Simulation summary

We ran r2SCAN+rVV10 on Zr$_5$TaSi$_4$ (P4/m, no. 83) and found that its formation energy per atom is -0.92 eV atom⁻¹.
When Ba$_2$As$_2$O$_7$ (barium pyroarsenate) (P$\bar{1}$, no. 2) is calculated with DFT-r2SCAN, the formation energy per atom is -2.28 eV atom⁻¹.
When rutile ruthenium dioxide is calculated with DFT-r2SCAN, the formation energy per atom is -1.19 eV atom⁻¹. Experiment gives it a formation enthalpy of -313.5 kJ/mol (298.15 K, solid-electrolyte emf with measured heat capacities).
When LiGeTe2 (P-1) is calculated with r2SCAN+rVV10, the formation energy per atom is -0.48 eV atom⁻¹.
When Na$_2$UW$_2$O$_{10}$ (P$\bar{1}$, no. 2) is calculated with DFT-r2SCAN, the formation energy per atom is -2.61 eV atom⁻¹.
When RbCu$_2$I$_3$ (Pnma, no. 62) is calculated with r2SCAN+rVV10, the formation energy per atom is -0.69 eV atom⁻¹.
When InSiS$_3$ (P$\bar{3}$1m, no. 162) is calculated with r2SCAN+rVV10, the formation energy per atom is -0.73 eV atom⁻¹.
We ran DFT-r2SCAN on V$_{64}$GeSi$_{31}$C$_{32}$ (P$\bar{6}$m2, no. 187) and found that its formation energy per atom is -0.58 eV atom⁻¹.
When CaIn$_2$Se$_4$ (R$\bar{3}$m, no. 166) is calculated with r2SCAN+rVV10, the formation energy per atom is -1.11 eV atom⁻¹.
We ran DFT-r2SCAN on Fe$_3$Ni (P4/mmm, no. 123) and found that its formation energy per atom is -0.04 eV atom⁻¹.
When Ag$_3$AsSe$_4$ (P2$_1$, no. 4) (without spin polarization) is calculated with r2SCAN+rVV10, the formation energy per atom is -0.09 eV atom⁻¹.
When Na (sodium) (Fm$\bar{3}$m, no. 225) is calculated with DFT-r2SCAN, the formation energy per atom is 0.00 eV atom⁻¹.